Simulation summary

ScTi3Zn4 [Im-3m], (100) surface
functional: DFT (PBEsol)
surface energy: 1.97 J/m²

monoclinic Te3Y2 [P2/m, No. 10]
functional: rev-vdW-DF2
formation energy: -1.40 eV per atom

Y2VO4(PO4) [I-4m2]
functional: HSE06 hybrid DFT
calculated least direct gap: 4.67 eV
calculated band gap with spin-orbit coupling: 4.67 eV

orthorhombic AsN3Zn2 [Cmc21, No. 36]
functional: DD-RSH-CAM with spin-orbit coupling
calculated band gap: 3.53 eV

cubic As4Ba4Hf [P-43n, No. 218], temperature: 300
functional: r2SCAN+rVV10
lattice thermal conductivity in its best direction at 300 K by the Boltzmann equation in r2SCAN: 0.97 W/(m K)
mean lattice thermal conductivity with one isotope of each element at 300 K by the Boltzmann equation in r2SCAN: 0.97 W/(m K)
share of the heat-carrying phonons' scattering that is by four-phonon collisions at 300 K by the Boltzmann equation in r2SCAN: 3.5 %
free path beyond which half of the heat is carried at 300 K by the Boltzmann equation in r2SCAN: 62.6 nm
lattice thermal conductivity along a at 300 K by the Boltzmann equation in r2SCAN: 0.97 W/(m K)
lattice thermal conductivity along b at 300 K by the Boltzmann equation in r2SCAN: 0.97 W/(m K)

rhombohedral O2S2Sc3 [R-3m, No. 166]
functional: isotropic Eliashberg theory in PBEsol
superconducting temperature by isotropic Eliashberg theory: 20.7 K

tetragonal Cu4Zr5 [I4/mmm, No. 139]
functional: r2SCAN meta-GGA
spin polarisation of the current, negative for the minority spin: 0.00 %
lowest plasma frequency of any direction: 1.21 eV
highest plasma frequency of any direction: 3.76 eV
resistivity times mean free path: 18.7 10⁻¹⁶ Ω m²
resistivity times mean free path, along the best axis: 13.3 10⁻¹⁶ Ω m²
resistivity times mean free path, along the worst axis: 99.5 10⁻¹⁶ Ω m²

tetragonal CoFeO4V [P41, No. 76]
functional: r2SCAN+U
bulk modulus: 195 GPa

tetragonal AlAs4CuGeSi [I-4, No. 82]
functional: r2SCAN meta-GGA
volume: 21.6 Å³ per atom

trigonal Cd3STe2 [P3m1, No. 156]
functional: r2SCAN's bands fitted to HSE06's (with spin-orbit coupling)
band gap of the bands used, in HSE06 with spin-orbit coupling: 0.70 eV

kagome metal Bi5CsTi3
functional: Eliashberg theory (on r2SCAN's linear response, with PBEsol's spin-orbit correction)
product of λ and the phonons' mean square energy in r2SCAN, with any correction for spin-orbit coupling: 145 meV²
logarithmic mean energy of the phonons that couple in r2SCAN, with any correction for spin-orbit coupling: 12.0 meV

tetragonal CoFeMnSi [P42/mmc, No. 131]
functional: r2SCAN meta-GGA
magnetic moment: 1.00 μB per atom
lab value: CoFeMnSi (F-43m): saturation moment per atom 1.012 μB (5 K, SQUID magnetometry)

BaI2 [Fm-3m]
functional: r2SCAN meta-GGA
electrons' distance to the next band at their edge: 1.21 eV
holes' least distance to the next band, among the states near their edge: 0.26 eV
hole mass in the lightest direction: 0.77 mₑ
hole mass in the heaviest direction: 0.77 mₑ
distance from the holes' edge to the other spin's: 0.00 eV
holes' distance to the next band at their edge: 0.42 eV

hollandite Ir4KO8 [I4/m, No. 87]
functional: DFT (PBEsol)
volume: 11.9 Å³ per atom
lab value: volume 12.23 Å³/atom (110 K, diffraction)

FePtSb5As [C2/m], (010) surface, no spin
functional: r2SCAN meta-GGA
surface energy: 0.82 J/m²

rhombohedral Al4FeMnN6 [R3m, No. 160]
functional: DFT (PBEsol)
shear modulus: 93 GPa
Young's modulus: 243 GPa